Computed values

* HfSnSe4 (P2/m, monoclinic): r²SCAN+D3(BJ) density ρ 6.532 g cm⁻³, mean distance to the closest neighbouring atom 2.678 Å, cell length a 6.205 Å, unit-cell edge length b 3.778 Å, lattice parameter c 6.650 Å, cell angle beta (conventional cell) 91.51 degrees
* Ca2MgSe3 (P-3m1, trigonal): DFT (LDA) mean atomic volume 23.1 Å³ per atom
* ScZrIn (P6_3/mmc, hexagonal): hybrid DFT (HSE06) D(E) averaged from about 0.2 eV below to about 0.2 eV above EF 1.037 states/eV per atom, arithmetic mean of the Voigt and Reuss shear moduli 42.39 GPa, aggregate Young's modulus Y (VRH) 109.6 GPa, C11 139.6 GPa, C12 88.49 GPa, C13 42.94 GPa
* Pb4SeS2Te (Cmmm, orthorhombic): DFT (PBEsol) formation enthalpy -0.46 eV/atom
* Cd3Mn3Se4Te2 (P3m1, trigonal), at the lattice parameters of Mg3Mn3Se4Te2: HLE17 magnetic moment 1.25 μB/atom
* TiTe2 (titanium(IV) telluride) (P6_3mc, hexagonal): rMS-RPBEl D(E) averaged from about 0.2 eV below to about 0.2 eV above EF 0.452 states/eV per atom
* ScZnRhO4 (Imma, orthorhombic): MACE-MPA-0 (machine-learned potential) mean atomic volume 11.8 Å³ per atom
* orthorhombic CZSiS: DFT (r2SCAN) (remark: without LO-TO splitting) highest-frequency Γ mode without LO–TO splitting 516 cm-1
* rock-salt cadmium(II) oxide: DFT (PBEsol) D(E) averaged from about 0.4 eV below to about 0.4 eV above EF 0.290 states/eV per atom
* AgCu5 (P4/mmm), at 10 GPa: HISS (remark: without LO-TO splitting) highest-frequency Γ mode without LO–TO splitting 262 cm-1
* Rb2Mg2PSb (P4mm, tetragonal): AM05 electron effective mass m* 0.16 m0
* InGa3PSb3 (P3m1, trigonal): r²SCAN+rVV10 mean atomic volume 27.8 Å³ per atom
* Na2Li2SnO4 (C2/m, monoclinic), +3% strain applied along the [100] axis: SevenNet-0 (machine-learned potential) ΔE vs. the undeformed cell 3.750 meV/atom, σ_uniaxial (tensile > 0) 3.192 GPa
* PdAu2In (P4/mmm, tetragonal): DFT (r2SCAN) electrical resistivity at 300 K 13.3 μΩ·cm
* CoNiSn4 (P4/mmm, tetragonal): hybrid DFT (HSE06) (remark: without LO-TO splitting) highest-frequency Γ mode without LO–TO splitting 207 cm-1
* BaMg3Se4 (P63/mmc): DFT (PBEsol) formation enthalpy -1.39 eV/atom
* Ti2NbMoSi4 (Pmm2, orthorhombic): DFT (r2SCAN) calculated bandgap 0.00 eV
* ZrIrGe (P-6m2, hexagonal): DFT (r2SCAN) density ρ 11.75 g cm⁻³, mean distance to the closest neighbouring atom 2.655 Å, cell length a 4.350 Å, lattice parameter c 3.071 Å, avg. NN distance at the Zr site (14 neighbors) 2.962 Å
* MoRh2 (Cmcm, orthorhombic): hybrid DFT (HSE06) formation enthalpy -0.30 eV/atom
* MnAl4 (Im-3m, cubic): hybrid DFT (HSE06) formation enthalpy 0.12 eV/atom [experimental value: MnAl4 (P63/mmc): formation enthalpy = -108.4 kJ/mol]
* Cs2NiBr5 (I4mm, tetragonal): MS1 mean atomic volume 39.9 Å³ per atom
* KLi6AsO6 (R-3m): r²SCAN+rVV10 electron effective mass m* 0.51 m0
* YIn2AlN4 (Pmm2, orthorhombic): RPA@r²SCAN formation enthalpy -0.74 eV/atom
* MgHgS2 (R3m), at 3 GPa: PBEsol0 calculated direct band gap 2.395 eV